Calculated properties

Sr$_2$V$_3$O$_9$ [Cc] was studied in r²SCAN+rVV10, where its atomic volume equals 13.0 Å³ per atom.
CaMgTi2O6 [Pmc21] was studied in r2SCAN, where its atomic volume equals 10.6 Å³ per atom.
InAlSe2 [I4/mcm] was studied in r2SCAN, where its atomic volume equals 26.1 Å³ per atom.
Within HSE06, Sc$_2$OSe$_2$ [C2/m] is found to have an atomic volume of 20.3 Å³ per atom.
CaRu$_4$B$_4$ [P4$_2$/n] was studied in r2SCAN, where its atomic volume equals 12.3 Å³ per atom.
Within r2SCAN, CaCN2 [R-3m] is found to have an atomic volume of 14.5 Å³ per atom. In the lab, CaCN2 (R-3m) shows a volume of 14.54 Å³/atom (diffraction).
Within r2SCAN, HfW$_2$ [I4/mmm] is found to have an atomic volume of 17.5 Å³ per atom. In experiments on HfW2 (Fd-3m), the volume is 18.23 Å³/atom (diffraction).
stannite-type Cu$_2$CdGeTe$_4$ was studied in r2SCAN, where its atomic volume equals 28.7 Å³ per atom.
AgCuIn$_2$Te$_4$ [I-42m] was studied in r²SCAN+rVV10, where its atomic volume equals 31.5 Å³ per atom.
Within r²SCAN+rVV10, TeSe$_2$O$_6$ [P2$_1$/c] is found to have an atomic volume of 15.9 Å³ per atom.
Within PBEsol, Sc$_3$Si$_5$ [P-62m] is found to have an atomic volume of 16.3 Å³ per atom.
BaSrBiSbO6 [R3] was studied in r²SCAN+rVV10, where its atomic volume equals 15.2 Å³ per atom.
Within r2SCAN, Mg$_8$Pb [I4/mmm] is found to have an atomic volume of 23.1 Å³ per atom.
TiNbIr$_2$ [P4/mmm] was studied in r2SCAN, where its atomic volume equals 15.4 Å³ per atom.
Within r2SCAN, HgZn$_2$Se$_3$ [Imm2] is found to have an atomic volume of 24.8 Å³ per atom.
Within r2SCAN, cubic cadmium peroxide is found to have an atomic volume of 12.5 Å³ per atom.